Simulation summary

PBE+D3(BJ) run on Al₂B₄N₅P (space group Amm2) finished: computed energy gap = 0.98 eV
DFT-r2SCAN run on Ti₃SiC₄ (space group P4̄3m), fixed Sn₃SiC₄ cell finished: computed energy gap = 0.84 eV
DFT (LDA) run on ordered MoS₀.₇₅Te₁.₂₅ (space group Cm), ε = -2.25% along [100], all other strain components zero finished: computed energy gap = 0.15 eV
HSE06@PBE run on InNbO2S2 (space group P21) finished: computed energy gap = 2.79 eV
HSE06@PBE run on orthorhombic NaH₂N finished: computed energy gap = 3.28 eV
HSE06@PBE run on ordered Mg₀.₅Zn₀.₅O (space group Pmn2₁) finished: computed energy gap = 3.53 eV; vs observed: Mg0.5Zn0.5O (alloy, P63mc): band gap = 4.5 eV (film)
HSEsol run on TiSSe, sheet, on the lattice of SnSSe finished: computed energy gap = 1.06 eV
DFT-HSE06 run on SrFeCO₂ (space group P4/mmm), ferromagnetic finished: computed energy gap = 0.00 eV
vdW-DF run on HfTi₂W₃N₆ (space group P3m1), +1% isotropic strain within the (0001) plane finished: computed energy gap = 0.00 eV
HSEsol run on ScCu₃Se₃ (space group R3̄) finished: computed energy gap = 1.66 eV
DFT (LDA) run on ordered Sn₀.₂₅Si₀.₂₅Ge₀.₅ (space group R3m), [0001] axis strained uniaxially by +1.2% finished: computed energy gap = 0.00 eV
DFT-HSE06 run on Ag₂LiScCl₆ (space group Fm3̄m) finished: computed energy gap = 2.92 eV
DFT (LDA) run on ordered InP₀.₄Sb₀.₆ (space group I4̄m2), fixed In₅As₂Sb₃ cell finished: computed energy gap = 0.00 eV
GLLB-SC run on rock salt lead(II) telluride (space group Fm3̄m), [001] axis strained uniaxially by +1% finished: computed energy gap = 1.59 eV; vs observed: unstrained PbTe (Fm-3m): band gap = 0.3 eV (298 K)
DFT-PBE run on Cs₃TaO₈ (space group I4̄2m) finished: computed energy gap = 3.31 eV
HSE06+D3(BJ) run on ordered Ge₀.₅Sn₀.₅I₂, sheet, biaxial strain ε∥ = +0.75% finished: computed energy gap = 2.49 eV
HSE06@PBE run on GeSi2N4 (space group Pm), +0.5% uniaxial strain along [100] finished: computed energy gap = 4.98 eV
HSE06@PBE run on lithium carbonate (space group C2/m) finished: computed energy gap = 6.57 eV; vs observed: Li2CO3 (C2/c): optical gap = 7.5 eV (roughly, between 7.1 and 7.6 eV by the onset's assumed shape, at 295 K, by reflection electron energy loss spectroscopy)
HSE06@PBE run on GaAl₅As₆ (space group P3m1) finished: computed energy gap = 2.02 eV
DFT-PBEsol run on Ti₄CrN₃ (space group P6₃/mmc) finished: computed energy gap = 0.00 eV
DFT-r2SCAN run on GaB3N3As (space group Cm), at 3 GPa finished: computed energy gap = 0.55 eV
DFT (LDA) run on WMo₂S₆ (space group Cm), [010] axis strained uniaxially by +0.75% finished: computed energy gap = 0.72 eV
DFT-PBE run on vanadium disulfide (space group Pnnm) finished: computed energy gap = 0.00 eV
HSE06@PBE run on tin(IV) selenide (space group I4̄2d), fixed GeSe₂ cell finished: computed energy gap = 1.88 eV; vs observed: unstrained SnSe2 (phase not stated): band gap = 1.0 eV (single crystal, indirect, forbidden transitions, optical absorption)
PBE+D3(BJ) run on Cs₂LiInCl₆ (space group P4/mmm), [110] axis strained uniaxially by +3.6% finished: computed energy gap = 1.03 eV
LAK run on Li₃Al₂Bi₂ (space group C2/m), fixed Li₃Al₂Sb₂ cell finished: computed energy gap = 0.00 eV
GW (G0W0@PBE) run on zinc blende cadmium sulphide, at p = 8 GPa finished: computed energy gap = 2.19 eV; vs observed: CdS (sphalerite, F-43m) at ambient pressure: band gap = 2.42 eV (298 K)
GW (G0W0@PBE) run on cubic perovskite lead metastannate finished: computed energy gap = 2.19 eV; vs observed: PbSnO3 (Fd-3m): band gap = 2.8 eV (powder, UV-vis diffuse reflectance)
LAK run on ordered CdSe₀.₃₇₅Te₀.₆₂₅ (space group Pm), Pm site ordering, fraction of unlike pairs = 54% finished: computed energy gap = 1.05 eV
DFT-PBEsol run on InGa2Al3N6 (space group P3m1) finished: computed energy gap = 1.16 eV
SCAN run on CsTi₂P₂ (space group I4/mmm), fixed CsMn₂P₂ cell finished: computed energy gap = 0.00 eV
DFT-PBE run on caesium bismuthide (space group Fm3̄m) finished: computed energy gap = 0.21 eV; vs observed: band gap = 0.55 eV (β)